DFT results

| crystal | symmetry | case | theory | remark | result | observed |
|---|---|---|---|---|---|---|
| monoclinic Nb3MoSi8 | P2/m | in the W3MoSi8 lattice | optB86b-vdW | - | density of states N(E) averaged over approximately EF ± 0.4 eV 0.291 states/eV per atom | - |
| HfTa2MoC4 | R3m | - | r²SCAN+rVV10 | - | calculated band gap Eg 0.0 eV | - |
| L12 FePd3 | Pm-3m | - | DFT (PBE) | - | magnetic moment 1.1 μ_B/atom | saturation moment per atom = 1.147 μB (experimental moment per unit cell) |
| Al4TeSeS2 | - | sheet | SevenNet-l3i5 (machine-learned potential) | - | min. optical phonon freq. at Γ (imag. as negative) 45.29 cm^-1 | - |
| cubic Sr2CoWS6 | Fm-3m | at 8 GPa | rVV10 | - | calculated band gap Eg 0.0 eV | - |
| Sr3NbZr2O9 | P4/mmm | - | SevenNet-l3i5 (machine-learned potential) | without LO-TO splitting | highest-frequency Γ mode without LO–TO splitting 681 cm^-1 | - |
| cubic MnRhNiSn | F-43m | at 5 GPa | SevenNet-0 (machine-learned potential) | - | volume per atom 14 Å3/atom | - |
| Ba2ZrPbO6 | Fm-3m | -1% biaxial strain in the (001) plane | PET-OMat-S (machine-learned potential) | - | strain energy per atom 2.567 meV per atom; mean in-plane stress σ∥ (positive = tensile) -2.670 GPa | - |
| BiTeI | - | 2D sheet | HSE03 | doubtful | IP 6.2 eV | - |
| tetragonal Mn2FeNi | P4/mmm | -2.25% [110] uniaxial strain, lateral dimensions fixed | DFT (PBE) | - | magnetic moment 1.9 μ_B/atom | - |
| Sr3HfZr2O9 | P4/mmm | - | DFT (PBEsol) | - | electron effective mass 0.49 m_e | - |
| hexagonal Ta4Nb2C3N3 | P-62m | - | DFT (r2SCAN) | doubtful: it includes the strain energy of another functional's geometry | enthalpy of formation -0.8 eV per atom | - |